Computed values

Within r²SCAN, marcasite-type osmium diphosphide is found to have a lattice constant a of 5.100 Å, a lattice constant b of 5.910 Å, a lattice constant c of 2.945 Å, a density of 9.436 g/cm³, a mean distance to the nearest neighbour of 2.277 Å and a shortest distance between two atoms of 2.237 Å. In the lab, it shows a = 5.101, b = 5.902, c = 2.918 Å (diffraction, on the paper's own axes) and a density of 9.47 g/cm³ (orthorhombic).

Within PET-OMat-S (machine-learned potential), the (0 1 0) face of orthorhombic GaAl₂P₂As [Imm2] (17.6 Å thick) is found to have a surface energy of 0.91 J/m2.

The (1 1 0) face of anatase-type zirconia [I4₁/amd] (7.1 Å thick) was studied in GGA-PBE, where its electron affinity equals 2.49 eV. When ZrO2 (phase not stated) is measured, the electron affinity is 2.07 eV.

monoclinic Ni₂Pt₂Co₃Mn [C2/m] was studied in revPBE, where its net magnetic moment equals 1.29 μB/atom.

Ge substituting for Ga in In2GaAlO6 [R3] (1 in 4) was studied in GGA-PBE, where its lattice constant a equals 5.283 Å, its lattice constant c equals 13.78 Å, its mean distance from the doped site to its 6 nearest neighbours equals 1.978 Å and its change in volume per atom equals 0.618 %.

The (1 1 0) face of rock salt strontium telluride (14.0 Å thick) was studied in HSE06@PBE, where its computed smallest direct gap equals 2.355 eV. When bulk SrTe (Fm-3m) is measured, the smallest direct gap is 3.6 eV (optical spectroscopy).

Within r²SCAN, cubic Nb₂SrBaO₆ [Fm-3m] is found to have a density of states within about 0.4 eV of the Fermi level of 0.239 states/eV per atom.

Within r2SCAN+D3(BJ)-ATM, a nanosheet of rhombohedral tungsten disulfide (1L) is found to have a formation energy of -0.94 eV/atom.

Within GGA-PBE, the (101) surface of L10 NiFe [P4/mmm] (16.5 Å film) is found to have a net magnetic moment of 1.66 μB/atom.

orthorhombic NbTiO₄ [F222] was studied in r²SCAN, where its net magnetic moment equals 0.12 μB/atom.

The (0 1 0) face of monoclinic ZnCdMg₂O₄ [Cm] (5.1 Å thick) was studied in HSE, where its computed band gap equals 3.19 eV.

The (1 0 0) face of orthorhombic PdCoGe₂ [Pmn2₁] (6.8 Å thick) was studied in GGA-PBE, where its work function equals 4.43 eV.